AuLiTe4 [P2/c] | PET-MAD-S 1.6 (machine-learned potential) | VRH shear modulus G 9.39 GPa | Young's modulus (Voigt–Reuss–Hill average) 24.50 GPa | polycrystalline Poisson's ratio ν (Hill average) 0.305 | polycrystalline longitudinal sound velocity 2.250 km/s | S-wave velocity of the polycrystalline material 1.192 km/s | Debye temperature from elastic constants 127.8 K
Pb₄CdSe₃Te₂ [Cm, no. 8] | PET-OMAD-S (machine-learned potential) | VRH shear modulus G 22.92 GPa | Young's modulus (Voigt–Reuss–Hill average) 59.45 GPa | polycrystalline Poisson's ratio ν (Hill average) 0.297 | polycrystalline longitudinal sound velocity 3.106 km/s | S-wave velocity of the polycrystalline material 1.670 km/s | Debye temperature from elastic constants 180.8 K
Pb₄AsTe₂Br [P-1, no. 2], P-1 order | PET-OMAD-S (machine-learned potential) | VRH shear modulus G 18.03 GPa | Young's modulus (Voigt–Reuss–Hill average) 46.41 GPa | ω_max(Γ) of the simulation cell 133.9 cm^-1 | ΔE vs. C2/m order -0.876 meV/atom
Hg₂ZnS₃ [P3m1, no. 156], on the lattice of Cd2ZnS3 | MACE-MPA-0 (machine-learned potential) | VRH shear modulus G 16.90 GPa | Young's modulus (Voigt–Reuss–Hill average) 46.26 GPa | C11 83.77 GPa | C12 43.92 GPa | C13 42.39 GPa | C33 104.1 GPa
Ni₃Cu₃Sb₂ [Pmm2, no. 25] | PET-OMat-S (machine-learned potential) | VRH shear modulus G 37.67 GPa | Young's modulus (Voigt–Reuss–Hill average) 103.2 GPa | polycrystalline Poisson's ratio ν (Hill average) 0.370 | polycrystalline longitudinal sound velocity 4.440 km/s | S-wave velocity of the polycrystalline material 2.018 km/s | Debye temperature from elastic constants 283.1 K
hexagonal ZnTe [P6₃mc, no. 186] | PBEsol+D3(BJ) | VRH shear modulus G 19.92 GPa | Young's modulus (Voigt–Reuss–Hill average) 53.24 GPa | C11 83.62 GPa | C12 44.80 GPa | C13 33.70 GPa [measured: ZnTe (F-43m): shear modulus 23 GPa (polycrystal, 298 K), Young's modulus 61.3 GPa (bulk sample, nanoindentation)]
HgZnS₂ [P3m1, no. 156] | PBEsol | VRH shear modulus G 22.08 GPa | Young's modulus (Voigt–Reuss–Hill average) 59.67 GPa | C11 91.69 GPa | C12 50.95 GPa | C13 49.21 GPa
CaSrSn₂O₆ [Fm-3m, no. 225] | MACE-MPA-0 (machine-learned potential) | VRH shear modulus G 84.65 GPa | Young's modulus (Voigt–Reuss–Hill average) 212.7 GPa | C11 282.5 GPa | C12 77.24 GPa | C44 74.41 GPa | polycrystalline Poisson's ratio ν (Hill average) 0.257
In₄Te₂SeS [P3m1, no. 156] | PET-MAD-S 1.6+D3(BJ) (machine-learned potential) | VRH shear modulus G 14.78 GPa | Young's modulus (Voigt–Reuss–Hill average) 37.72 GPa | C11 62.20 GPa | C12 21.75 GPa | C13 13.82 GPa | C33 38.77 GPa
Zn₂ScAl₃O₈ [R-3m, no. 166] | SevenNet-0 (machine-learned potential) | VRH shear modulus G 81.45 GPa | Young's modulus (Voigt–Reuss–Hill average) 211.1 GPa | C11 292.6 GPa | C12 111.8 GPa | C13 102.5 GPa | C33 335.3 GPa
MnCoIr [Imma] | SevenNet-l3i5 (machine-learned potential) (remark: not the ground state) | VRH shear modulus G 80.70 GPa | Young's modulus (Voigt–Reuss–Hill average) 207.3 GPa | polycrystalline Poisson's ratio ν (Hill average) 0.284 | polycrystalline longitudinal sound velocity 4.662 km/s | S-wave velocity of the polycrystalline material 2.560 km/s | Debye temperature from elastic constants 354.6 K
GaAs | r²SCAN | VRH shear modulus G 47.65 GPa | Young's modulus (Voigt–Reuss–Hill average) 117.3 GPa | C11 117.9 GPa | C12 49.83 GPa | C44 59.67 GPa [measured: shear modulus 46.6 GPa, Young's modulus 117 GPa, C11 119 GPa (zincblende, 300 K, recommended value), C12 54.8 GPa, C44 59 GPa (zincblende)]
CoPtPdAg [Pmmm, no. 47] | PET-OMat-S (machine-learned potential) | VRH shear modulus G 54.91 GPa | Young's modulus (Voigt–Reuss–Hill average) 146.4 GPa | polycrystalline Poisson's ratio ν (Hill average) 0.334 | polycrystalline longitudinal sound velocity 4.125 km/s | S-wave velocity of the polycrystalline material 2.062 km/s | Debye temperature from elastic constants 278.9 K
Ge₅Si [P-3m1, no. 164] | PW91 | VRH shear modulus G 45.42 GPa | Young's modulus (Voigt–Reuss–Hill average) 109.4 GPa | C11 127.8 GPa | C12 32.48 GPa | C13 24.91 GPa | C33 133.3 GPa
HgSnNAs [P3m1, no. 156] | PBE (remark: doubtful) | VRH shear modulus G 21.61 GPa | Young's modulus (Voigt–Reuss–Hill average) 57.38 GPa | C11 100.6 GPa | C12 41.07 GPa | C13 27.19 GPa | C33 107.8 GPa
InGaAsP [Pmm2, no. 25] | PBE | VRH shear modulus G 34.60 GPa | Young's modulus (Voigt–Reuss–Hill average) 86.82 GPa
YScGa₂N₄ [P2/m, no. 10] | LDA | VRH shear modulus G 82.89 GPa | Young's modulus (Voigt–Reuss–Hill average) 220.4 GPa
Na₂NbSbO₆ [R-3, no. 148] | SevenNet-0 (machine-learned potential) | VRH shear modulus G 71.32 GPa | Young's modulus (Voigt–Reuss–Hill average) 181.6 GPa | polycrystalline Poisson's ratio ν (Hill average) 0.273 | polycrystalline longitudinal sound velocity 6.854 km/s | S-wave velocity of the polycrystalline material 3.831 km/s | Debye temperature from elastic constants 551.7 K
ScInN₂ [R-3m, no. 166] | PET-OMAD-S (machine-learned potential) | VRH shear modulus G 102.8 GPa | Young's modulus (Voigt–Reuss–Hill average) 258.6 GPa | C11 353.4 GPa | C12 110.0 GPa | C13 87.65 GPa | C33 328.9 GPa
L12 PtCu₃ | SevenNet-l3i5 (machine-learned potential) | VRH shear modulus G 60.15 GPa | Young's modulus (Voigt–Reuss–Hill average) 161.3 GPa | C11 216.6 GPa | C12 145.2 GPa | C44 85.37 GPa | polycrystalline Poisson's ratio ν (Hill average) 0.341
cubic GeTe | PET-OMat-S (machine-learned potential) | VRH shear modulus G 28.86 GPa | Young's modulus (Voigt–Reuss–Hill average) 68.22 GPa | C11 119.1 GPa | C12 -5.89 GPa | C44 16.19 GPa | polycrystalline Poisson's ratio ν (Hill average) 0.182 [measured: GeTe (R3m): shear modulus 20 GPa (resonant ultrasound spectroscopy at room temperature), Young's modulus 50.9 GPa (resonant ultrasound spectroscopy at room temperature); GeTe (rhombohedral, R3m): Poisson's ratio 0.25 (ceramic, 300 K, derived from ultrasonic sound velocities)]
Fe₂CoMn [Imm2, no. 44] | PET-OMat-S (machine-learned potential) | VRH shear modulus G 130.6 GPa | Young's modulus (Voigt–Reuss–Hill average) 317.4 GPa | polycrystalline Poisson's ratio ν (Hill average) 0.216 | polycrystalline longitudinal sound velocity 6.293 km/s | S-wave velocity of the polycrystalline material 3.789 km/s | Debye temperature from elastic constants 573.4 K
Sn₅Ge₇ [C2, no. 5] | MACE-MPA-0 (machine-learned potential) | VRH shear modulus G 16.15 GPa | Young's modulus (Voigt–Reuss–Hill average) 42.61 GPa | polycrystalline Poisson's ratio ν (Hill average) 0.319 | Vickers hardness (empirical model) 2.438 GPa | polycrystalline longitudinal sound velocity 3.204 km/s | S-wave velocity of the polycrystalline material 1.651 km/s
In₂TeSe [P6₃mc, no. 186] | PET-OMAD-S+D3(BJ) (machine-learned potential) | VRH shear modulus G 14.85 GPa | Young's modulus (Voigt–Reuss–Hill average) 38.61 GPa | C11 58.27 GPa | C12 23.24 GPa | C13 17.95 GPa | C33 55.17 GPa